Computed values

Q: What does r2SCAN+U give for Fe1 O13 Te6 (P-1, triclinic)?
A: The V/N is 14.6 Å^3/atom.

Task: estimate the r2SCAN result for paralstonite barium calcium carbonate.
Answer: V/N 13.3 Å^3/atom
As measured, it has a volume of 13.41 Å³/atom (diffraction).

Task: estimate the r2SCAN result for Sr3V2O8 (R-3m).
Answer: V/N 14.1 Å^3/atom
In experiments on Sr3V2O8 (R-3m), the volume is 14.10 Å³/atom (diffraction).

Q: What does r2SCAN+rVV10 give for Ag1 Ga1 Se1 Te1 (I2_12_12_1, orthorhombic)?
A: The V/N is 27.2 Å^3/atom.

Task: estimate the r2SCAN result for ZrPtSn (F-43m).
Answer: V/N 21.6 Å^3/atom

Task: estimate the r2SCAN result for Al1 Cr1 O8 Pt2 (Immm, orthorhombic).
Answer: V/N 10.0 Å^3/atom

Task: estimate the r2SCAN+rVV10 result for AgCrO3F (C2/m).
Answer: V/N 13.7 Å^3/atom

Q: What does r2SCAN give for gamma-TiCu (P4/nmm)?
A: The V/N is 14.1 Å^3/atom.
In the lab, it shows a volume of 14.22 Å³/atom (diffraction).